CrCoSeTe, sheet | LDA (remark: doubtful) | E$_{vac}$ − E$_F$: 4.19 eV
BaSb2 (space group P6/mmm) | PET-MAD-S 1.6 (machine-learned potential) (remark: without LO-TO splitting) | maximum zone-center phonon frequency (no LO-TO splitting): 103 cm-1
AgNO3 (space group R3c) | GGA-PBEsol | a: 5.091 Å | c-axis lattice parameter: 16.98 Å | density ρ: 4.441 g cm⁻³ | mean distance to the closest neighbouring atom: 1.495 Å [expt.: a = 5.16, c = 16.58 Å (diffraction structure determination); AgNO3 (Pbca): density 4.352 g/cm³ (292 K)]
Mg$_4$Cd$_3$O$_7$ (space group Imm2, #44), under uniaxial strain of +0.5% in the [010] direction | r²SCAN | a: 3.345 Å | unit-cell parameter b: 23.70 Å | c-axis lattice parameter: 4.809 Å | density ρ: 4.761 g cm⁻³ | mean distance to the closest neighbouring atom: 2.021 Å | distance from cadmium to the closest atom in its first coordination shell: 2.194 Å
Hf6TaSi7 (space group C2/m) | PET-OMat-S (machine-learned potential) | bulk elastic modulus: 119 GPa
SnSi$_3$O$_8$ (space group P1, #1), fixed Si$_3$GeO$_8$ cell | r²SCAN | average electron effective mass: 0.83 m₀
cubic PTO (space group Pm$\bar{3}$m, #221) | GGA-PBE (remark: without LO-TO splitting) | maximum zone-center phonon frequency (no LO-TO splitting): 464 cm-1 [expt.: PbTiO3 (tetragonal, P4mm): highest zone-centre phonon 794 cm⁻¹ (single crystal, A1(LO3) mode, Raman)]
HZO (HfZrO$_4$) (space group P$\bar{4}$m2, #115), +1.6% uniaxial deformation along [001], cell otherwise fixed | HSE06@PBE | calculated band-gap energy: 6.31 eV
cubic BTO (space group Pm$\bar{3}$m, #221), (111) in-plane biaxial strain of -2% | GGA-PBEsol | strain-induced change in total energy: 13.24 meV per atom | average in-plane stress (tensile positive): -8.738 GPa
WSSe, sheet | SevenNet-0 (machine-learned potential) | minimum optical phonon frequency ω$_{min}$ at the Γ point (imaginary modes negative): 132.2 cm-1
Al$_5$NAs$_4$ (space group R3m, #160) | GGA-PBEsol | minimum optical phonon frequency ω$_{min}$ at the Γ point (imaginary modes negative): 47.27 cm-1
S (space group P3121) | PBE+D3(BJ) | volume per atom: 23.8 A^3/atom [expt.: S (Fddd): volume 25.78 Å³/atom (diffraction)]
rhombohedral bismuth ferrite, at p = 4 GPa | GGA-PBE | magnetic moment per atom: 0.00 μ_B/atom [expt.: BiFeO3 (perovskite): saturation moment per atom 0.01 μB (in a saturating field, 5 K, weak ferromagnetism of canted antiferromagnet, epitaxial film, SQUID magnetometry)]
PbSiP$_2$ (space group R3m, #160), at p = 4 GPa | PBE0 | calculated smallest valence-to-conduction band gap at the same k-point: 2.106 eV
AlFeLa$_2$O$_6$ (space group P4/mmm, #123) | GGA-PBEsol | density of states within about 0.2 eV of the Fermi energy: 0.259 states/eV per atom | DOS spin polarization near E$_F$: -58.04 %
AlInO$_3$ (space group R32, #155) | SevenNet-l3i5+D3(BJ) (machine-learned potential) | minimum optical phonon frequency ω$_{min}$ at the Γ point (imaginary modes negative): 147.3 cm-1